* trigonal BaZn2Bi2 (10-11) surface (P-3m1), thickness t = 10.8 Å: r2SCAN meta-GGA surface energy γ 0.25 J m-2
* rhombohedral Ga4AlP2Sb3 (R3m), Cd_{Ga} center (site 3 of 4), 1 in every 16 substituted: r2SCAN meta-GGA substitution energy E_sub 0.27 eV
* Mg2CdHgSe4 (I-42m), Au substituting for Hg, 1 in 4: AM05 (remark: doubtful) net μ_spin per cell 0.334 μ_B, largest local spin magnetic moment μ_spin 0.082 μ_B
* monoclinic FeTa2S6 (Cm): PET-OMat-S+D3(BJ) (machine-learned potential) modulus of rigidity (Hill average) 34.28 GPa, E_Hill 86.35 GPa, Poisson's ratio (Voigt–Reuss–Hill average) 0.260
* triclinic Au5Cu2InSn8 (P-1): r2SCAN meta-GGA density of states N(E) averaged over approximately E_F ± 0.4 eV 0.365 states/eV per atom
* monoclinic RbAg3S2 (C2/m), P_{S} center (site 2 of 2), 1 in every 12 substituted: HSE06 hybrid DFT theoretical largest energy gap near the Fermi level 0.809 eV, theoretical energy gap between occupied and unoccupied states 0.000 eV
* hexagonal MgMoN2 (11-20) surface (P6_3/mmc), thickness t = 7.2 Å: HSE06 hybrid DFT ionization energy 3.88 eV
* tetragonal MoOCl4 (I4): rev-vdW-DF2 V/N 22.9 Å³ per atom
* Nb2WSi2 (P4/mbm): r2SCAN+SOC density of states N(E) averaged over approximately E_F ± 0.2 eV 0.520 states/eV per atom
* tetragonal PrCu2Sn2 (100) surface (P4/nmm), thickness t = 4.4 Å: PBEsol+SOC density of states N(E) averaged over approximately E_F ± 0.2 eV 1.863 states/eV per atom, largest local spin magnetic moment μ_spin 2.073 μ_B, maximum magnitude of the site-projected orbital moment 1.595 μ_B
* tetragonal YbCuAs2 (P4/nmm), Si_{As} center (8-fold site), 1 in every 16 substituted: r2SCAN meta-GGA unit-cell parameter a 3.876 Å, lattice constant c 9.803 Å, mean distance between the dopant and its 8 nearest neighbours 2.856 Å, per-atom volume change ΔV/V_0 -0.392 %
* Ti5MoCu2 (I4/mmm): MS0 (remark: doubtful: it includes the strain energy of another functional's geometry) heat of formation -0.07 eV per atom
* trigonal Ga5Al3Se7S (P3m1), P_{Se} center (site 3 of 7), 14.3% P-doped: r2SCAN+D3(BJ) (remark: doubtful) net μ_spin per cell 0.225 μ_B, largest local spin magnetic moment μ_spin 0.081 μ_B
* La5AgZn4, (110) film, about 8 Å thick, with Au for the outermost Ag: DFT-LDA density of states N(E) averaged over approximately E_F ± 0.2 eV 0.975 states/eV per atom
* trigonal TlCdInBr6 (11-20) surface (P312), thickness t = 3.5 Å: HSE06 hybrid DFT theoretical direct gap E_g,dir 4.555 eV
* hexagonal LaScO3 (11-20) surface (P-6m2), thickness t = 14.8 Å: HISS theoretical energy band gap 2.35 eV; vs lab value: bulk LaScO3 (Pnma): band gap = 6.0 eV (onset of optical conductivity)